## rock salt TiC (Fm-3m), (001) surface plane, 12.9 Å film
DFT-PBEsol results
electron work function: 4.60 eV
measured: work function = 3.8 eV ((001) face, experiment quoted from Oshima et al.)

## rock salt HfC (Fm-3m), (001) surface plane, 16.3 Å film
DFT-PBEsol results
electron work function: 4.22 eV
measured: HfC (Fm-3m): work function = 4.63 eV